{"compound": "CSi5N8", "space_group": "#166", "method": "MACE-MPA-0 (machine-learned potential)", "lowest zone-centre optic mode frequency (negative when imaginary) [1/cm]": -700.5}
{"compound": "Ta2WMoC4", "space_group": "Amm2", "system": "+1.5% biaxial strain in the (010) plane", "method": "DFT (r2SCAN)", "maximum distance from C to its first-shell neighbors [Å]": 2.309, "ε⊥ (normal to the (010) plane) [%]": -0.509}
{"compound": "Zr5Al2C3", "space_group": "#166", "system": "-0.5% biaxial strain in the (0001) plane", "method": "DFT (PBEsol)", "calculated energy gap [eV]": 0.0}
{"compound": "zinc-blende Si0.5Ge0.5", "method": "GFN1-xTB (tight binding)", "longitudinal wave velocity of the polycrystalline aggregate [km s⁻¹]": 5.960, "S-wave velocity of the polycrystalline material [km s⁻¹]": 3.287, "θD^el [K]": 382.7}
{"compound": "BaAl2Te4", "space_group": "#97", "method": "rev-vdW-DF2", "formation energy per atom [eV per atom]": -1.0}
{"compound": "Sr2FeCuO6", "space_group": "#225", "system": "+2.4% uniaxial strain along [111]", "method": "DFT (r2SCAN)", "DOS near EF (about ±0.2 eV) [states/eV per atom]": 0.425, "spin polarization near EF [%]": -46.51, "highest spin magnetic moment among all atomic sites [Bohr magnetons]": 2.680}
{"compound": "AlGa4As5", "space_group": "I-4", "method": "DFT (PBEsol)", "harmonic mean of the directional hole effective masses [mₑ]": 0.107, "isotropic shear modulus μ (Hill approximation) [GPa]": 42.35, "Hill Young's modulus EH [GPa]": 105.7, "Voigt-Reuss-Hill Poisson ratio ν_VRH": 0.248, "Vickers hardness (empirical model) [GPa]": 6.395}
{"compound": "Sr5Cr5O14", "space_group": "#164", "method": "DFT (r2SCAN)", "magnetic moment per atom [μ_B/atom]": 0.0}
{"compound": "HfSnTe2Se2", "system": "2D sheet", "method": "revPBE", "remark": "doubtful", "work function Φ [eV]": 5.4}
{"compound": "Na2TaNbO6", "space_group": "#146", "system": "+2% biaxial strain in the (0001) plane, other dimensions held", "method": "DFT (r2SCAN)", "remark": "doubtful", "harmonic mean of the directional hole effective masses [mₑ]": 2.956}
{"compound": "TaNbC2", "space_group": "Cm", "method": "MACE-MPA-0 (machine-learned potential)", "remark": "without LO-TO splitting", "highest phonon wavenumber at q = 0 (without LO–TO splitting) [1/cm]": 511}
{"compound": "B2 MgAu", "space_group": "#221", "experimental value": "volume = 17.31 Å³/atom (diffraction)", "method": "SevenNet-0 (machine-learned potential)", "volume [Å^3/atom]": 18}
{"compound": "CdZnSn2O6", "space_group": "#146", "system": "+0.5% biaxial strain in the (0001) plane", "method": "SevenNet-0 (machine-learned potential)", "strain-induced change in total energy [meV atom⁻¹]": 0.551, "mean in-plane stress σ∥ (positive = tensile) [GPa]": 1.382}
{"compound": "cubic GaAs", "system": "+0.8% uniaxial strain along [110]", "method": "PBE+D3(BJ)", "strain-induced change in total energy [meV atom⁻¹]": 0.485, "σ_uniaxial (tensile > 0) [GPa]": 0.850}
{"compound": "Mo4SSe7", "space_group": "Cm", "system": "-1.6% uniaxial strain along [010]", "method": "PBE+D3(BJ)", "maximum distance from S to its first-shell neighbors [Å]": 2.406, "strain averaged over the two transverse directions [%]": 0.291}
{"compound": "calcite-type ScBO3", "space_group": "#167", "system": "at 6 GPa", "method": "DFT (LDA)", "calculated energy gap [eV]": 4.1}
{"compound": "Si2CGe", "space_group": "#31", "method": "DFT (LDA)", "volume [Å^3/atom]": 14}
{"compound": "fcc Ni", "experimental value": "bulk modulus = 176 GPa (polycrystal, annealed, commercial purity)", "method": "optB86b-vdW", "incompressibility [GPa]": 211}
{"compound": "W4S5Se3", "space_group": "Cm", "system": "Cm order with 25% unlike pairs", "method": "PET-MAD-S 1.6+D3(BJ) (machine-learned potential)", "formation energy per atom [eV per atom]": -0.9}
{"compound": "AgNi2Al3", "space_group": "#10", "method": "PET-OMat-S (machine-learned potential)", "volume [Å^3/atom]": 14}
{"compound": "SrZrCu4Si4", "space_group": "#99", "method": "DFT (PBE)", "formation energy per atom [eV per atom]": -0.3}
{"compound": "ordered Hf0.5Zr0.5O2", "space_group": "#115", "system": "at 3 GPa", "method": "DFT (PBEsol)", "lattice parameter a [Å]": 3.556, "unit cell dimension c [Å]": 5.118, "mass density [g/cm3]": 8.564, "average nearest-neighbor distance [Å]": 2.067}
{"compound": "Sn3Se4Te2", "space_group": "#164", "method": "rev-vdW-DF2", "formation energy per atom [eV per atom]": -0.2}
{"compound": "cubic K2PtBr6", "method": "HSE06@PBE", "calculated energy gap [eV]": 2.2}
{"compound": "Ba2YGaS5", "space_group": "#36", "system": "-1% biaxial strain in the (010) plane", "method": "DFT (PBEsol)", "volume [Å^3/atom]": 25}
{"compound": "InBr", "system": "2D sheet", "method": "TPSS", "electron affinity (EA) [eV]": 2.5}
{"compound": "ScN", "space_group": "#194", "experimental value": "ScN (rock-salt, Fm-3m): smallest direct gap = 2.1 eV", "method": "PBE0", "calculated minimum direct band gap [eV]": 1.747}
{"compound": "Al3Ti2", "space_group": "#166", "method": "SevenNet-l3i5 (machine-learned potential)", "isotropic shear modulus μ (Hill approximation) [GPa]": 12.16, "Hill Young's modulus EH [GPa]": 34.67, "C11 [GPa]": 83.44, "C12 [GPa]": 73.38, "C13 [GPa]": 62.92, "C33 [GPa]": 152.4}
{"compound": "MoTaN2", "space_group": "#123", "method": "PBEsol+SOC", "Fermi velocity averaged over the Fermi surface [10⁵ m/s]": 5.890}
{"compound": "GaAl5PAs5", "space_group": "#156", "method": "revPBE+D3", "remark": "doubtful: it includes the strain energy of another functional's geometry", "formation energy per atom [eV per atom]": -0.2}
{"compound": "CaZn2Sb2", "space_group": "#164", "system": "at 0.5 GPa", "experimental value": "CaZn2Sb2 (P-3m1) at ambient pressure: volume = 25.50 Å³/atom (diffraction)", "method": "DFT (PBEsol)", "volume [Å^3/atom]": 25}
{"compound": "BiScO3", "space_group": "#156", "system": "on the lattice of LuScO3", "method": "PET-OMat-S (machine-learned potential)", "C44 [GPa]": 111.1}